DFT results

α-NaFeO2; r2SCAN+U+rVV10; maximum on-site magnetic moment: 4.02 Bohr magnetons; saturation magnetisation μ_0M_s: 0.00 T; ferromagnetic stabilization energy relative to the lowest competing magnetic order: -1 meV per magnetic atom [measured: saturation moment per atom = 1.25 μB (in a saturating field, pulsed-field magnetization to 25 T); NaFeO2 (β, Pna21): ordered moment = 4.2 μB (for Fe, 290 K)]
TiAuHg2 (P4/nmm); DFT (r2SCAN) (remark: the magnetic order is undecided); maximum on-site magnetic moment: 0.42 Bohr magnetons; saturation magnetisation μ_0M_s: 0.00 T; unsigned degree of spin polarisation at EF: 0.00 %; ferromagnetic stabilization energy relative to the lowest competing magnetic order: -3 meV per magnetic atom
Fe2Pd7 (C2/m); DFT (r2SCAN); maximum on-site magnetic moment: 3.53 Bohr magnetons; saturation magnetisation μ_0M_s: 0.81 T; unsigned degree of spin polarisation at EF: 57 %; ferromagnetic stabilization energy relative to the lowest competing magnetic order: 38 meV per magnetic atom
Lu2FeIr5B2 (P4/mbm); DFT (r2SCAN); maximum on-site magnetic moment: 3.43 Bohr magnetons; saturation magnetisation μ_0M_s: 0.38 T; unsigned degree of spin polarisation at EF: 24 %; ferromagnetic stabilization energy relative to the lowest competing magnetic order: 22 meV per magnetic atom
Ru9Al7 (Pm-3m); DFT (r2SCAN); maximum on-site magnetic moment: 1.40 Bohr magnetons; saturation magnetisation μ_0M_s: 0.00 T; unsigned degree of spin polarisation at EF: 0.00 %; ferromagnetic stabilization energy relative to the lowest competing magnetic order: -57 meV per magnetic atom
NaCr2Te4 (R-3m); r2SCAN+rVV10; maximum on-site magnetic moment: 3.15 Bohr magnetons; saturation magnetisation μ_0M_s: 0.00 T; unsigned degree of spin polarisation at EF: 0.00 %; ferromagnetic stabilization energy relative to the lowest competing magnetic order: -9 meV per magnetic atom
Ru2Si (P-62m); DFT (r2SCAN) (remark: the magnetic order is undecided); maximum on-site magnetic moment: 0.13 Bohr magnetons; saturation magnetisation μ_0M_s: 0.04 T; unsigned degree of spin polarisation at EF: 19 %; ferromagnetic stabilization energy relative to the lowest competing magnetic order: 1 meV per magnetic atom
SrCu3O4 (Cmmm); r2SCAN+U; maximum on-site magnetic moment: 0.63 Bohr magnetons; saturation magnetisation μ_0M_s: 0.00 T
Al24SnGe4TcO48 (P2); DFT (r2SCAN) (remark: the magnetic order is undecided); maximum on-site magnetic moment: 1.70 Bohr magnetons; saturation magnetisation μ_0M_s: 0.04 T; ferromagnetic stabilization energy relative to the lowest competing magnetic order: 0.0 meV per magnetic atom
tetragonal PbVO3; r2SCAN+rVV10; maximum on-site magnetic moment: 0.69 Bohr magnetons; saturation magnetisation μ_0M_s: 0.00 T; ferromagnetic stabilization energy relative to the lowest competing magnetic order: -23 meV per magnetic atom
LiGdHg7Cd7Te8Se8 (P1); r2SCAN+rVV10 (remark: the magnetic order is undecided); maximum on-site magnetic moment: 7.01 Bohr magnetons; saturation magnetisation μ_0M_s: 0.08 T; ferromagnetic stabilization energy relative to the lowest competing magnetic order: 0.0 meV per magnetic atom
Cs15Ca16VI16Br32 (Cm); r2SCAN0 (remark: the magnetic order is undecided); maximum on-site magnetic moment: 3.17 Bohr magnetons; saturation magnetisation μ_0M_s: 0.01 T
V2AlB8 (C2/m); DFT (r2SCAN); maximum on-site magnetic moment: 0.65 Bohr magnetons; saturation magnetisation μ_0M_s: 0.00 T; unsigned degree of spin polarisation at EF: 0.00 %; ferromagnetic stabilization energy relative to the lowest competing magnetic order: -24 meV per magnetic atom
MnGeF8 (C2/m); r2SCAN+rVV10; maximum on-site magnetic moment: 2.30 Bohr magnetons; saturation magnetisation μ_0M_s: 0.00 T; ferromagnetic stabilization energy relative to the lowest competing magnetic order: -1.1 meV per magnetic atom
Sr8Ca7CrO16 (P-1); DFT (r2SCAN) (remark: the magnetic order is undecided); maximum on-site magnetic moment: 3.14 Bohr magnetons; saturation magnetisation μ_0M_s: 0.09 T; ferromagnetic stabilization energy relative to the lowest competing magnetic order: 0.0 meV per magnetic atom
Ti4CuAu3 (Pmma); DFT (r2SCAN); maximum on-site magnetic moment: 0.95 Bohr magnetons; saturation magnetisation μ_0M_s: 0.00 T; unsigned degree of spin polarisation at EF: 0.00 %; ferromagnetic stabilization energy relative to the lowest competing magnetic order: -12 meV per magnetic atom